First-principles data

LaZr<sub>2</sub>Si in Cmcm was studied in HSE06, where its volume equals 25 Å³ per atom. In<sub>8</sub>NAs<sub>7</sub> in R3 was studied in PET-MAD-S 1.6 (machine-learned potential), where its volume equals 24 Å³ per atom. Within PET-MAD-S 1.6 (machine-learned potential), WMo<sub>2</sub> in P-1 is found to have a volume of 16 Å³ per atom. Al<sub>7</sub>P<sub>4</sub>Sb<sub>3</sub> in R3 (ε<sub>biax</sub> = -1% in the (11-20) plane) was studied in PET-OMat-S (machine-learned potential), where its volume equals 24 Å³ per atom. Within LDA, BI<sub>3</sub> in P6<sub>3</sub>/m (external pressure of 8 GPa) is found to have a volume of 26 Å³ per atom. In the lab, BI3 (P63/m) at ambient pressure shows a volume of 38.48 Å³/atom (diffraction). FePdCu<sub>2</sub> in I-4m2 was studied in LDA, where its volume equals 12 Å³ per atom. Within PBEsol, MgPd<sub>4</sub>Cu<sub>4</sub> in I4/mmm is found to have a volume of 13 Å³ per atom. Mo<sub>2</sub>FeTe<sub>4</sub> in P-1 was studied in PBEsol, where its volume equals 24 Å³ per atom. Cd<sub>2</sub>SeTe in P3m1 was studied in PBEsol, where its volume equals 31 Å³ per atom. Within HSE06, ZnGa<sub>2</sub>SeTe<sub>3</sub> in P1 (ordered P1 structure with 42% unlike-atom pairs) is found to have a volume of 29 Å³ per atom. C<sub>5</sub>H<sub>6</sub>O<sub>2</sub> in P2<sub>1</sub>/c (external pressure of 3 GPa) was studied in HSE06+D3(BJ), where its volume equals 8 Å³ per atom. When C5H6O2 (P21/c) at ambient pressure is measured, the volume is 9.14 Å³/atom (163 K, diffraction). KBaAs in F-43m was studied in LAK, where its volume equals 40 Å³ per atom. FePdNi in Imm2 was studied in EAM (force field), where its volume equals 13 Å³ per atom. Within r²SCAN, OsGa<sub>2</sub> in Fddd is found to have a volume of 14 Å³ per atom. Sr3Ge2O7 in I4/mmm was studied in rigid-ion Morse (force field), where its volume equals 12 Å³ per atom. PbGe<sub>2</sub>Si<sub>5</sub> in Pmm2 (-1.2% uniaxial strain parallel to [001]) was studied in GFN1-xTB (tight binding), where its volume equals 25 Å³ per atom. MgSn2O3 in C2/m (-2% biaxial strain in the (001) plane) was studied in HSE06+D3, where its volume equals 16 Å³ per atom. BaPdS2 in Cmcm (-2% biaxial strain in the (001) plane) was studied in HSE06, where its volume equals 25 Å³ per atom. MgScS<sub>2</sub> in R-3m was studied in SCAN, where its volume equals 18 Å³ per atom. Rh<sub>3</sub>Co<sub>13</sub> in Cmm2 was studied in SevenNet-0 (machine-learned potential), where its volume equals 11 Å³ per atom. AuPd<sub>2</sub>In<sub>2</sub> in I4mm was studied in HSE06, where its volume equals 19 Å³ per atom. Rh<sub>2</sub>Pd<sub>3</sub> in R-3m was studied in PBEsol, where its volume equals 14 Å³ per atom. TaVPt<sub>2</sub> in P4/mmm was studied in PET-OMat-S (machine-learned potential), where its volume equals 15 Å³ per atom. Cs2Rh2NiS4 in Cmme was studied in PET-OMat-S (machine-learned potential), where its volume equals 26 Å³ per atom. MgAu<sub>5</sub>Ag<sub>2</sub> in I4/mmm (ε<sub>biax</sub> = -1.5% in the (100) plane) was studied in r²SCAN, where its volume equals 17 Å³ per atom. SrMoO3 in Imma was studied in PBEsol, where its volume equals 12 Å³ per atom. Zn3CuSe4 in P-43m was studied in LDA, where its volume equals 21 Å³ per atom. ZrIr6Al in P4/mmm (-1% uniaxial strain along [001]) was studied in PET-MAD-S 1.6 (machine-learned potential), where its volume equals 15 Å³ per atom. LaOs2Hg2C in P4/mmm was studied in PBEsol, where its volume equals 18 Å³ per atom. Within PET-OMat-S (machine-learned potential), Cu<sub>3</sub>In<sub>4</sub>Sn in P4mm is found to have a volume of 20 Å³ per atom. Zr2V2C3N in R-3m was studied in SevenNet-l3i5 (machine-learned potential), where its volume equals 11 Å³ per atom. Within HSE06, ZnIn4P4Se in R3m is found to have a volume of 25 Å³ per atom.